Simulation summary

N4SiZr2 (Pm, #6) by B3LYP -> computed smallest direct gap 3.648 eV
Pb5SiSn2 (R3m, #160) by PW91 -> density of states within about 0.2 eV of the Fermi level 0.268 states/eV per atom
ordered W0.75Mo0.25Ge0.5Si1.5 (C2/m, #12) by DFT (r2SCAN) (remark: doubtful: it includes the strain energy of another functional's geometry) -> formation energy -0.22 eV per atom
As2Se3, free-standing 2D crystal, uniaxial ε = -1.2% along the shortest lattice translation by DFT-LDA -> lattice constant a 3.644 Å, lattice constant b 9.303 Å, mean distance to the nearest neighbour 2.497 Å, height between the outermost atoms 5.654 Å, shortest distance from Se to its first shell of neighbours 2.421 Å, longest distance from Se to its first shell of neighbours 2.977 Å
S2SeTe3Zn6 (P31m, #157) by DFT (PBE) -> formation energy -0.56 eV per atom
Mn3NNi (P4/mmm, #123) by DFT (PBEsol) -> lattice constant a 3.692 Å, lattice constant c 3.729 Å, density 7.759 g/cm³, mean distance to the nearest neighbour 2.003 Å, shortest distance from N to its first shell of neighbours 1.846 Å, longest distance from N to its first shell of neighbours 1.865 Å
ordered Si0.5Ge0.5 (Imm2, #44) by DFT (PBEsol) -> formation energy 0.02 eV per atom
Mo3NbW2 (C2/m, #12), +1.6% (010) biaxial strain by DFT (r2SCAN) -> volume 16.4 Å³ per atom
ordered AlAs0.5P0.5 (P3m1, #156), ordering with P3m1 symmetry, 33% of pairs unlike by GFN1-xTB (tight binding) -> volume 21.5 Å³ per atom
GaAl5P3As3 (P3m1), -2% biaxial strain in the (0001) plane by PET-OMat-S (machine-learned potential) -> volume 21.5 Å³ per atom
ilmenite-type GeMnO3 (R-3, #148) by WC -> net magnetic moment 0.00 μB per atom
ordered Ba0.5Sr0.5TiO3 (Imm2, #44) by DFT (PBEsol) -> computed smallest direct gap 2.031 eV [experiment: Ba0.5Sr0.5TiO3 (alloy, Pm-3m): smallest direct gap = 3.96 eV (film, optical transmittance)]
GeTeZr (P4/nmm, #129), -2.4% axial strain in the [001] direction by PBE+D3(BJ) -> mean transverse strain 0.544 %
CrGeTe3, free-standing 2D crystal, both in-plane lattice constants changed by +0.8% by DFT-LDA -> largest spin moment on one atom 2.783 μB
Br6Mg2Sn, free-standing 2D crystal, both in-plane lattice constants changed by +0.8% by DFT (PBE) -> energy relative to the unstrained cell 0.642 meV/atom, mean in-plane stress, positive in tension 0.263 N/m
BrRb (Pm-3m, #221), -1% (001) biaxial strain by DFT-LDA -> static dielectric constant 6.6 [experiment: unstrained BrRb (Fm-3m): static permittivity = 4.83 (300 K)]
Bi2NbO6 (Pbca, #61) by DFT (PBEsol) -> volume 13.5 Å³ per atom [experiment: volume = 13.63 Å³/atom (295 K, diffraction)]
Sr3Co2O5Cl2 (I4/mmm) by rev-vdW-DF2 -> volume 14.8 Å³ per atom [experiment: volume = 15.06 Å³/atom (diffraction)]
CdIn2Sb4Sn (Cm, #8) by PET-OMAD-S (machine-learned potential) -> formation energy -0.03 eV per atom
AlGa6N7 (C2/m, #12) by HSEsol -> computed smallest direct gap 2.083 eV
ordered Si1.5Ge0.5C (P3m1, #156), external pressure of 2 GPa by GFN1-xTB (tight binding) (remark: doubtful: the average over energy may be far from the value at the Fermi level itself, and can even change the other way) -> density of states within about 0.4 eV of the Fermi level 0.289 states/eV per atom
ordered Zr0.5Ti0.5NbSi2 (Pmm2, #25), external pressure of 5 GPa by DFT (PBE) -> lattice constant a 3.627 Å, lattice constant b 7.574 Å, lattice constant c 4.546 Å, density 5.813 g/cm³, mean distance to the nearest neighbour 2.614 Å, shortest distance from Si to its first shell of neighbours 2.592 Å
wurtzite GaN, -1% (0001) biaxial strain by DFT (r2SCAN) -> computed smallest direct gap 2.395 eV [experiment: unstrained GaN (2H, P63mc): band gap = 3.39 eV (300 K)]
NiAuSi4 (P4/mmm), at 3 GPa by DFT (PBE) (remark: doubtful) -> density of states within about 0.2 eV of the Fermi level 0.376 states/eV per atom
chalcopyrite CuInSe2, -3% axial strain in the [001] direction by revPBE+D3 -> lowest optical phonon at the zone centre (negative if imaginary) 43.78 cm⁻¹
GeO6Si2 (C222, #21), -1% (100) biaxial strain by rigid-ion Morse (force field) -> energy relative to the unstrained cell 1.772 meV/atom, mean in-plane stress, positive in tension -1.901 GPa
Mo2RuSi6 (P-3m1, #164) by MACE-MPA-0 (machine-learned potential) -> volume 14.9 Å³ per atom
NiCu2Al (F-43m), at 6 GPa by rVV10 (remark: without LO-TO splitting) -> highest zone-center phonon frequency 317 cm⁻¹
anatase-type O2Zr (I41/amd, #141), +3% (001) biaxial strain by DFT (PBE) -> volume 14.8 Å³ per atom [experiment: unstrained O2Zr (P21/c): volume = 11.73 Å³/atom (298 K, diffraction)]
ordered ZnGe0.5Si0.5N2 (Pc, #7), -1% axial strain in the [001] direction by DFT-LDA -> hole mass (harmonic mean over directions) 1.088 m_e
HNaO7P2Zn (P-1, #2), -1.5% axial strain in the [100] direction by DFT (PBE) (remark: doubtful) -> hole mass (harmonic mean over directions) 3.302 m_e
C4LiSn2 (Amm2, #38) by rev-vdW-DF2 -> lattice constant a 3.310 Å, lattice constant b 5.220 Å, lattice constant c 12.10 Å, density 4.645 g/cm³, mean distance to the nearest neighbour 1.794 Å